| compound | space group | system | method | calculated smallest direct gap [eV] | observed |
|---|---|---|---|---|---|
| SnGeSi2O8 | Immm | - | DFT-PBEsol | 2.478 | - |
| β-tungsten disilicide | - | (0001)-plane biaxial strain: +0.8% | HSEsol | 1.083 | - |
| TaLaBa₂O₆ | Pmm2, #25 | at 2 GPa | HSE06@PBE | 4.832 | - |
| cubic BaTiO3 | Pm-3m | -0.8% uniaxial strain along [110] | DFT-PBEsol | 1.807 | unstrained BaTiO3 (Pm-3m): band gap = 3.41 eV (thermal gap from high-temperature equilibrium conductivity (above 600 C), conductivity minimum vs PO2) |
| Sc₂Ge₂O₅ | P-3m1, #164 | - | GW (G₀W₀@PBE) | 1.488 | - |
| ZnO | P42/mnm | - | SCAN | 1.103 | ZnO (P63mc): band gap = 3.2 eV (bulk) |
| zinc metastannate | R32, #155 | - | DFT-PBEsol | 1.198 | ZnSnO3 (R-3): band gap = 3.7 eV (powder, optical absorption) |
| lutetium tantalate | P2/c, #13 | - | HSE06@PBE | 6.356 | - |
| InB₂N₃ | P6₃/mcm, #193 | - | rev-vdW-DF2 | 2.320 | - |
| KP₂BiSe₆ | P2₁, #4 | - | DFT-PBE | 1.897 | - |
| ordered SnS₁.₂₅Se₀.₇₅ | Cm, #8 | (001)-plane biaxial strain: -3% | HSE06@PBE | 1.094 | unstrained SnS1.25Se0.75 (alloy, P-3m1): optical gap = 1.71 eV (300 K, piezoreflectance) |
| sodium carbonate | C2/m, #12 | (001)-plane biaxial strain: +3% | DFT-r2SCAN | 4.789 | - |
| ordered Mg₀.₂₅Cd₀.₃₇₅Hg₀.₃₇₅S | P222, #16 | - | DFT-r2SCAN | 1.320 | - |
| ScSb₃Te₆ | - | nanosheet | DFT-HSE06 | 1.502 | - |
| antifluorite potassium selenide | Fm-3m, #225 | - | r2SCAN+D4 | 2.700 | - |
| h-BN | P63/mmc | - | DFT (LDA) | 3.441 | BN (hexagonal (layered), P63/mmc): smallest direct gap = 6.42 eV (film, 300 K, photocurrent excitation spectroscopy) |
| SnHf₂Ba₃O₉ | Cmmm, #65 | at 10 GPa | DFT-r2SCAN | 5.076 | - |
| 2H-tungsten diselenide | - | - | r2SCAN0 | 2.953 | smallest direct gap = 1.78 eV (2H, single crystal, 117 K, A exciton series limit, n = 2 to 5, thickness above 200 nm, exciton absorption series) |
| Al₂GaIn₄P₇ | R3m, #160 | - | DFT-PBE | 0.913 | - |
| SnZrSr₂O₆ | Fm-3m, #225 | - | HSE06@PBE | 5.995 | - |
| potassium orthostannate | P-43m, #215 | - | HSE06@PBE | 4.287 | - |
| Ba2ZrTiO6 | Fm-3m | - | AM05 | 2.292 | - |
| PbGeSSe | Pmn2₁, #31 | - | RPBE | 0.465 | - |
| potassium hexafluorotitanate | P-3m1, #164 | - | HSE03 | 6.711 | - |